compound; space group; system; theory; remark; result; expt.
Ta₂NbSn₃Se₆; P-62m; -; GGA-PBEsol; -; B0 69 GPa; -
IrNiCuAl; F-43m; -; N12; -; V/N 12.3 Å³/atom; -
RuPtNiAl₃; P4mm; -; LDA; -; formation energy -0.82 eV per atom; -
Pb₃Si₅Ge₈; R3m; -; GGA-PBEsol; -; "elastic tensor component C33 111.5 GPa; elastic tensor component C44 27.01 GPa; Poisson's ratio νH in the Hill approximation 0.280; polycrystalline longitudinal sound velocity 4.178 km s⁻¹; transverse elastic wave velocity in the polycrystal 2.310 km s⁻¹; Debye temperature from elastic wave velocities 262.8 K"; -
Mg₂BeTe₃; Cc; -; r2SCAN+D3(BJ)-ATM; -; formation energy -0.81 eV per atom; -
Lu3ScSe3O4; Amm2; -; SevenNet-l3i5 (machine-learned potential); -; frequency of the lowest Γ-point optical mode (negative values denote imaginary frequencies) 14.74 cm⁻¹; -
MgAgSn; F-43m; -; r²SCAN; -; room-temperature resistivity 7.7 μΩ·cm; -
Pd₂B; I4/mcm; -; HSE; -; V/N 11.7 Å³/atom; Pd2B (Pnnm): volume 12.47 Å³/atom (diffraction)
KCdP; P6₃/mmc; -; r²SCAN; -; calculated minimum vertical band gap 0.728 eV; -
Rb₂ZrClI₃Br₂; Cm; +1% uniaxial strain along [001]; GGA-PBEsol; without LO-TO splitting; ω_max(Γ) 297 cm⁻¹; -
Ag₂CdGeS₄; I-42m; -; PET-MAD-S 1.6+D3(BJ) (machine-learned potential); -; formation energy -0.49 eV per atom; -
In₄As₂NP; Cm; -; GGA-PBEsol; -; "isotropic shear modulus μ (Hill approximation) 25.81 GPa; Hill-averaged Young's modulus 68.60 GPa; maximum zone-centre phonon frequency ω_max of the modelled cell 451.8 cm⁻¹; mixing energy relative to In₄N₃P and In₄As₃P in the Cm structure 82.11 meV atom⁻¹; Poisson's ratio νH in the Hill approximation 0.329; Vickers hardness HV from an empirical formula 3.897 GPa"; -
Zr₂WNi; P4/mmm; -; GGA-PBEsol; -; formation energy -0.13 eV per atom; -
La₂Mn₂O₃Te₂; I4/mmm; -; PBEsol+SOC; -; calculated minimum vertical band gap 0.428 eV; -
Ta3MoN4; P-6m2; -; SOGGA11; -; formation energy -1.02 eV per atom; -
YCuOSe; P4/nmm; -; GGA-PBEsol; -; formation energy -2.05 eV per atom; -